{"compound": "Sc12FeAl3", "space_group": "P4/mmm", "system": "neutral Fe-on-Sc antisite (site 2 of 5), 32-atom cell", "method": "r2SCAN meta-GGA", "mean outward shift of the defect site's first shell of neighbours [Å]": -0.101, "largest shift of a host atom [Å]": 0.162}
{"compound": "HfZrCTe", "space_group": "P-3m1", "system": "(11-20) surface, 5.2 Å film", "method": "HSE06 hybrid DFT", "remark": "doubtful: it includes the strain energy of another functional's geometry", "surface energy [J/m2]": 1.7}
{"compound": "HfZrCu3(010) slab", "space_group": "No. 63", "system": "12.6-Å-thick slab", "method": "optB88-vdW", "density of states within about 0.2 eV of the Fermi level [states/eV per atom]": 0.565}
{"compound": "Cd3HgSe3S", "space_group": "No. 38", "method": "vdW-DF3-opt1", "remark": "doubtful: it includes the strain energy of another functional's geometry", "energy of mixing from Cd3HgS4 and Cd3HgSe4 in the Amm2 structure [meV/atom]": 7.258}
{"compound": "Al3GaSb4", "space_group": "No. 215", "method": "DFT-LDA", "shear modulus (Hill average) [GPa]": 32.82, "Young's modulus (Hill average) [GPa]": 82.51, "elastic constant C11 [GPa]": 87.57, "elastic constant C12 [GPa]": 41.12, "elastic constant C44 [GPa]": 41.38, "Poisson's ratio (Hill average)": 0.257}
{"compound": "TaWMo5", "space_group": "I4mm", "method": "r2SCAN+SOC", "density of states within about 0.4 eV of the Fermi level [states/eV per atom]": 0.447}
{"compound": "Ti2Co2NiSi4(11-20) slab", "space_group": "No. 164", "system": "5.7-Å-thick slab", "method": "HISS", "work function [eV]": 4.4}
{"compound": "YB2C(010) slab", "space_group": "No. 55", "system": "13.6-Å-thick slab", "method": "HSE06 hybrid DFT", "work function [eV]": 3.3}
{"compound": "InAl7P4As4", "space_group": "No. 6", "system": "silicon incorporated on the phosphorus sublattice (site 2 of 4), site fraction 1/16", "method": "PET-OMAD-S (machine-learned potential)", "substitution energy [eV]": 2.1}
{"compound": "Rb2In2Se3S", "space_group": "No. 6", "method": "r2SCAN meta-GGA", "mean electron mass [m_e]": 0.18}
{"compound": "AgAlSe2", "space_group": "P-4m2", "system": "Zn substituting for Ag, 1 in 8", "method": "r2SCAN+rVV10", "substitution energy [eV]": 0.7}
{"compound": "IrNiRu2Cu2", "space_group": "No. 12", "method": "HSE06 hybrid DFT", "density of states within about 0.4 eV of the Fermi level [states/eV per atom]": 0.717, "energy of mixing from IrNi3Cu2 and IrRu3Cu2 in the P-3m1 structure [meV/atom]": 115.9}
{"compound": "Ga4N3P", "system": "(11-20)-cut slab, ≈8-Å-thick layer with the outermost P substituted by Sb, indices in the ordered crystal's lattice basis", "method": "DFT (PBEsol)", "ionization energy [eV]": 4.7}
{"compound": "Ti2Rh9Cu", "space_group": "No. 123", "system": "neutral vacancy on the rhodium sublattice (site 1 of 4), 48 atoms/cell", "method": "HSE06 hybrid DFT", "density of states within about 0.4 eV of the Fermi level [states/eV per atom]": 0.587}
{"compound": "Mg3Cd2HgTe6", "space_group": "No. 156", "system": "neutral cadmium on the magnesium site (site 3 of 3), 48 atoms per supercell, pure elements as reference", "method": "PET-MAD-S 1.6+D3(BJ) (machine-learned potential)", "defect formation energy [eV]": 1.0}
{"compound": "Tl2AlF5", "space_group": "I4mm", "method": "vdW-DF3-opt1", "volume [Å³/atom]": 19, "observed": "Tl2AlF5 (Cmcm): volume = 19.32 Å³/atom (diffraction)"}
{"compound": "Zr2TiPt9", "space_group": "No. 164", "method": "MACE-MPA-0 (machine-learned potential)", "shear modulus (Hill average) [GPa]": 99.18, "Young's modulus (Hill average) [GPa]": 261.6, "highest zone-centre vibration of the computed cell [cm⁻¹]": 215.9, "energy of mixing from TiPt3 and ZrPt3 in the Pm-3m structure [meV/atom]": 9.768, "Poisson's ratio (Hill average)": 0.319, "longitudinal speed of sound in a polycrystal [km/s]": 4.688}
{"compound": "Ba2Al", "space_group": "I4/mmm", "system": "neutral Ba interstitial, 27-atom cell", "method": "r2SCAN meta-GGA", "density of states within about 0.4 eV of the Fermi level [states/eV per atom]": 0.853}
{"compound": "TiCu3Al2", "space_group": "No. 194", "system": "indium incorporated on the aluminum sublattice, site fraction 1/12", "method": "r2SCAN meta-GGA", "substitution energy [eV]": 0.9}
{"compound": "Pd5AgP", "space_group": "No. 123", "system": "indium incorporated on the silver sublattice, site fraction 1/4", "method": "BEEF-vdW", "remark": "doubtful: it includes the strain energy of another functional's geometry", "substitution energy [eV]": -1.7}
{"compound": "CaVB4(11-20) slab", "space_group": "No. 191", "system": "4.5-Å-thick slab", "method": "DFT (PBEsol)", "calculated band gap [eV]": 0.0}
{"compound": "Ge5Si2", "space_group": "Cm", "system": "neutral Si vacancy (site 1 of 4), 42-atom cell", "method": "r2SCAN meta-GGA", "mean outward shift of the defect site's first shell of neighbours [Å]": -0.220, "largest shift of a host atom [Å]": 0.350}
{"compound": "Hf2VZn", "space_group": "No. 123", "system": "neutral vanadium on the zinc site, 32 atoms/cell", "method": "r2SCAN meta-GGA", "density of states within about 0.4 eV of the Fermi level [states/eV per atom]": 0.749, "spin polarisation near the Fermi level [%]": -31.52, "net spin moment of the cell [μB]": 21.65, "largest spin moment on one atom [μB]": 2.478}
{"compound": "CaAu4Cd2", "space_group": "No. 139", "system": "palladium incorporated on the gold sublattice, site fraction 1/16", "method": "DFT (PBEsol)", "substitution energy [eV]": -0.1}